DFT results

compound; space group; system; lab value; method; remark; result
Co3Ru7; #12; using the Co3Ni7 cell parameters; -; WC; -; density of states within about 0.2 eV of the Fermi energy 0.827 states/eV per atom
Sc3As2Se; #164; -; -; r2SCAN; -; "density of states within about 0.2 eV of the Fermi energy 0.283 states/eV per atom; shear modulus (VRH average) 60.41 GPa; Young's modulus E in the Hill approximation 147.7 GPa; elastic stiffness c11 166.4 GPa; elastic stiffness c12 46.04 GPa; elastic stiffness c13 55.44 GPa"
HfMoVTe6; #156; -; -; r2SCAN+rVV10; -; "density of states within about 0.2 eV of the Fermi energy 0.524 states/eV per atom; spin polarization ratio near the Fermi energy 42.42 %; maximum site-projected spin moment 1.698 Bohr magnetons"
YAgAl; C2/m; -; -; AM05; -; density of states within about 0.2 eV of the Fermi energy 0.591 states/eV per atom
CsCl-type USb; -; -; USb (Fm-3m): ordered moment 2.8 μB (for U); HSE06; -; "density of states within about 0.2 eV of the Fermi energy 0.602 states/eV per atom; spin polarization ratio near the Fermi energy 70.57 %; maximum site-projected spin moment 2.690 Bohr magnetons"
Ta4Nb3W; #123; +1.6% axial strain in the [100] direction; -; PBEsol; -; "density of states within about 0.2 eV of the Fermi energy 1.228 states/eV per atom; E_strained − E_unstrained 2.627 meV per atom; stress along the uniaxial loading direction (positive for tension) 2.974 GPa"
Mn4OsGe; #65; -; -; PBEsol; doubtful; "density of states within about 0.2 eV of the Fermi energy 1.141 states/eV per atom; spin polarization ratio near the Fermi energy -1.53 %; maximum site-projected spin moment 1.883 Bohr magnetons"
Ti5VSn2O2; #38; -; -; r2SCAN; -; density of states within about 0.2 eV of the Fermi energy 0.646 states/eV per atom
ZrPtSe2Te2; P-3m1; -; -; v2-sregTM; -; density of states within about 0.2 eV of the Fermi energy 0.217 states/eV per atom
FeNi5; #47; under +3.38% shear between [001] and [010]; -; LDA; -; "density of states within about 0.2 eV of the Fermi energy 1.180 states/eV per atom; spin polarization ratio near the Fermi energy -69.04 %; maximum site-projected spin moment 2.633 Bohr magnetons"
CsCl-type CoSi; -; -4.5% biaxial (001) strain at constant perpendicular cell length; -; LDA; -; "density of states within about 0.2 eV of the Fermi energy 0.821 states/eV per atom; average electron speed at the Fermi level 2.927 10⁵ m/s; spin polarization ratio near the Fermi energy -23.25 %; maximum site-projected spin moment 0.224 Bohr magnetons"
KPbTa2O6; #225; -1% axial strain in the [110] direction; -; PBEsol; -; "density of states within about 0.2 eV of the Fermi energy 0.244 states/eV per atom; E_strained − E_unstrained 0.819 meV per atom; stress along the uniaxial loading direction (positive for tension) -1.955 GPa"